Simulation summary

In experiments on Pd3Sn (Pm-3m), the volume is 15.61 Å³/atom (diffraction). According to vdW-DF-cx, L12 Pd3Sn [Pm-3m] has a mean atomic volume of 15.8 Å3/atom.

Experiment gives BaGd2CuO5 (Pnma) a volume of 14.16 Å³/atom (diffraction). According to PBE0, Gd-211 (Gd-211) has a mean atomic volume of 14.1 Å3/atom.

In experiments on Li2SO4·H2O (P21), the volume is 10.33 Å³/atom (diffraction). At the rev-vdW-DF2 level, Li2SO4·H2O [P2_1] shows a mean atomic volume of 10.3 Å3/atom.

Measurements on UO3 (Pm-3m) find a volume of 17.82 Å³/atom (diffraction). According to revPBE+D3, beta-UO3 [P21] has a mean atomic volume of 15.5 Å3/atom.

Measurements on LaRh2 (Fd-3m) find a volume of 18.49 Å³/atom (diffraction). According to HSE06+D3, C15 LaRh2 [Fd-3m] has a mean atomic volume of 17.5 Å3/atom.

Experimentally, GaS (P63/mmc) has a volume of 21.57 Å³/atom (diffraction). According to rVV10, beta-gallium monosulfide has a mean atomic volume of 22.4 Å3/atom.

Experiment gives La3 Se4 (I-43d) a volume of 26.56 Å³/atom (diffraction). According to LAK, La3 Se4 [I-43d] has a mean atomic volume of 28.3 Å3/atom.

As measured, Ba1 Cu1 O5 Tm2 (Pnma) has a volume of 13.39 Å³/atom (diffraction). At the revPBE+D3 level, Ba1 Cu1 O5 Tm2 [Pnma] shows a mean atomic volume of 13.2 Å3/atom.

Measurements on MoO3 (Pnma) find a volume of 12.68 Å³/atom (293 K, diffraction). According to DFT (PBE), α-molybdic anhydride (remark: it relaxed far from the starting structure) has a mean atomic volume of 15.2 Å3/atom.

At the r2SCANh level, Sr(OH)2 [Pnma] shows a mean atomic volume of 11.6 Å3/atom.

At the DFT (PBE) level, Cr1 O2 Pd1 [R-3m] shows a mean atomic volume of 11.3 Å3/atom.

When Bi2O2Se (I4/mmm) is measured, the volume is 18.49 Å³/atom (diffraction). According to r2SCAN meta-GGA, bismuth oxyselenide [I4/mmm] has a mean atomic volume of 18.6 Å3/atom.

Experiment gives VPt2 (Immm) a volume of 14.39 Å³/atom (diffraction). At the rev-vdW-DF2 level, MoPt2-type VPt2 [Immm] shows a mean atomic volume of 14.5 Å3/atom.

At the revPBE level, Au2 Sc1 [I4/mmm] shows a mean atomic volume of 19.1 Å3/atom.

Measurements on SrO2 (I4/mmm) find a volume of 13.76 Å³/atom (diffraction). At the revPBE+D3 level, strontium dioxide [I4/mmm] shows a mean atomic volume of 14.2 Å3/atom.

According to AM05, K3 Na1 Se8 Sn3 [P4/nbm] has a mean atomic volume of 31.4 Å3/atom.

According to BLYP, lithium strontium hexafluoroaluminate (LiSAF) has a mean atomic volume of 13.5 Å3/atom.

Measurements on Ni5 Pr1 (P6/mmm) find a volume of 14.17 Å³/atom (diffraction). At the BEEF-vdW level, Ni5 Pr1 [P6/mmm] shows a mean atomic volume of 14.6 Å3/atom.

In the lab, LaCuOSe (P4/nmm) shows a volume of 18.19 Å³/atom (diffraction). According to revTPSS, lanthanum copper oxyselenide [P4/nmm] has a mean atomic volume of 17.7 Å3/atom.

Experiment gives ZrI3 (P63/mcm) a volume of 37.78 Å³/atom (diffraction). According to r2SCAN meta-GGA, ZrI3 [Pmmn] has a mean atomic volume of 41.8 Å3/atom.

Experimentally, Na3SbS4 (P-421c) has a volume of 23.39 Å³/atom (diffraction). At the BEEF-vdW level, tetragonal sodium tetrathioantimonate shows a mean atomic volume of 24.0 Å3/atom.

In experiments on MoSi2 (I4/mmm), the volume is 13.42 Å³/atom (diffraction). At the AM05 level, alpha-moly disilicide [I4/mmm] shows a mean atomic volume of 13.2 Å3/atom.

In the lab, CdCr2Se4 (Fd-3m) shows a volume of 22.07 Å³/atom (diffraction). According to rev-vdW-DF2, spinel cadmium selenochromite [Fd-3m] has a mean atomic volume of 22.4 Å3/atom.

When WO2 (P21/c) is measured, the volume is 11.09 Å³/atom (diffraction). At the DFT (PBE) level, monoclinic tungsten(IV) oxide shows a mean atomic volume of 11.3 Å3/atom.